Formula & Symmetry & System & Theory & Volume [Å³/atom] & measured \\
\hline
Hf$_{3}$Zr$_{3}$Ru$_{4}$Ir$_{2}$ & Pmma, No. 51 & 2 + 2 superlattice & SevenNet-0 (machine-learned potential) & 18 & - \\
BeMg2SSe2 & Imm2 & - & PET-OMat-S (machine-learned potential) & 22 & - \\
Au$_{2}$InSn & P$\bar{6}$m2, No. 187 & 3 + 3 superlattice & PET-OMAD-S (machine-learned potential) & 22 & - \\
Sc$_{2}$Hf$_{4}$AsP & C2/m, No. 12 & 2 + 2 superlattice & SevenNet-l3i5 (machine-learned potential) & 20 & - \\
Ba$_{2}$Ca$_{2}$Mg$_{3}$Cd & Fmmm, No. 69 & 1 + 1 superlattice & r²SCAN+SOC & 35 & - \\
ordered Zr$_{0.5}$Ti$_{0.5}$O$_{2}$ & I$\bar{4}$m2, No. 119 & 1 + 1 superlattice & CHGNet 0.3.0 (machine-learned potential) & 13 & - \\
HfNiGe & P$\bar{6}$m2, No. 187 & - & PBEsol & 15 & - \\
Ta$_{2}$Nb$_{2}$FePt & Cmme, No. 67 & 1 + 1 superlattice & PBEsol & 16 & - \\
BaSrMg2P2H2 & P3m1 & 1 + 1 superlattice & HSE06 & 20 & - \\
LaAmI$_{6}$ & P$\bar{6}$, No. 174 & 1 + 1 superlattice & PBEsol & 37 & - \\
AlN & F$\bar{4}$3m, No. 216 & - & PBEsol & 10 & AlN (P63mc): volume 10.43 Å³/atom (diffraction) \\
Sr$_{2}$Li$_{2}$BiSbTe$_{6}$ & P$\bar{1}$, No. 2 & 2 + 2 superlattice & r²SCAN & 33 & - \\
W$_{2}$Rh$_{4}$CuNi & P4/mmm, No. 123 & 1 + 1 superlattice & PET-OMat-S (machine-learned potential) & 14 & - \\
Ca4Pt4AlCd & Pmmn & 2 + 2 superlattice & r²SCAN & 22 & - \\
CdZr$_{3}$ & I4/mmm, No. 139 & - & r²SCAN & 22 & - \\
α-GeS & - & - & rev-vdW-DF2 & 21 & volume 20.48 Å³/atom (diffraction) \\
A15 Ta$_{3}$Ge & - & - & r²SCAN & 17 & - \\
Mo$_{2}$C & P$\bar{3}$m1, No. 164 & - & PBEsol & 12 & - \\
Zr$_{2}$B & R$\bar{3}$m, No. 166 & - & MACE-MPA-0 (machine-learned potential) & 17 & - \\
PdAuNiSn$_{2}$ & P3m1, No. 156 & - & r²SCAN & 18 & - \\
anti-CdI2-type Ti$_{2}$O & P$\bar{3}$m1, No. 164 & - & SevenNet-0 (machine-learned potential) & 12 & - \\
SnSi$_{4}$C & Cm, No. 8 & - & PBEsol & 18 & - \\
PtGeTe & P2$_{1}$3, No. 198 & - & HSE06 & 20 & - \\
LaYAl2O6 & P4/mmm & 2 + 2 superlattice & LDA & 10 & - \\
VMoNi$_{4}$ & Pmmn, No. 59 & 2 + 2 superlattice & r²SCAN+rVV10 & 11 & - \\
HfZrTi$_{2}$Ir$_{2}$ & Pmma, No. 51 & 2 + 2 superlattice & GAM & 17 & - \\
Zn2SeS & P4/nmm & 4 + 4 superlattice & LDA & 17 & - \\
PtAuAl & Cmme, No. 67 & 2 + 2 superlattice & r²SCAN & 16 & - \\
Mo$_{2}$CoPt & I4/mmm, No. 139 & - & LAK & 15 & - \\
MoCr5Al2 & P-4m2 & - & PBEsol & 12 & - \\
ordered ZnS$_{0.5}$Te$_{0.5}$ & I$\bar{4}$2d, No. 122 & - & PBEsol & 23 & - \\
Ca$_{6}$S$_{5}$ & C2/m, No. 12 & - & PET-OMAD-S (machine-learned potential) & 24 & - \\